Computed values

With GGA-PBE, we obtain for InTiO3 (Pm-3m) a density of states within about 0.2 eV of the Fermi level of 0.275 states/eV per atom, a shear modulus (Hill average) of 68.18 GPa, a Young's modulus (Hill average) of 180.7 GPa, an elastic constant C11 of 274.4 GPa, an elastic constant C12 of 121.6 GPa and an elastic constant C44 of 63.19 GPa.

Calculations on LaY2LuO6 (Cm) with MACE-MPA-0 (machine-learned potential) yield a bulk modulus of 119 GPa.

With RPBE, we obtain for ordered Mg0.4Hg0.6Se (Imm2) a mean electron effective mass of 0.07 m_e.

Calculations on zincblende indium monophosphide (+0.5% (001) biaxial strain) with GGA-PBE yield a volume of 26.6 Å³/atom. Experiment gives unstrained InP (F-43m) a volume of 25.27 Å³/atom (diffraction).

With GGA-PBE, we obtain for AgIn2 (I4/mmm) (relaxed from I4/mmm) a volume of 23.2 Å³/atom. Measurements on AgIn2 (I4/mcm) find a volume of 22.17 Å³/atom (diffraction).

With GGA-PBEsol, we obtain for NaAsSeTe (P3m1) a hole mass (harmonic mean over directions) of 0.180 m_e.

With HSEsol, we obtain for MgZn2S3 (Cm) (Imm2 order) a calculated band gap of 3.58 eV.

Calculations on Mg5ZnO6 (P2/m) (-3.6% uniaxial strain along [001]) with SevenNet-l3i5 (machine-learned potential) yield a volume of 9.5 Å³/atom.